Simulation summary

Ti4NbCo (P4/mmm), applied [001]–[100] shear of +6.75% by DFT-LDA -> net magnetization 0.00 μB/atom
SrAg5 (P6/mmm) by DFT (PBEsol) -> volume 20.8 A^3/atom; vs experiment: volume 21.29 Å³/atom (diffraction)